Simulation summary

In the lab, unstrained Ba2ZrTiO6 (alloy, Pm-3m) shows a band gap of 3.3 eV (diffuse reflectance). Ba2ZrTiO6 (barium zirconium titanium oxide) (Pmm2, #25) (biaxially strained by -0.5% in the (010) plane) was studied in RPBE, where its calculated band gap Eg equals 2.40 eV.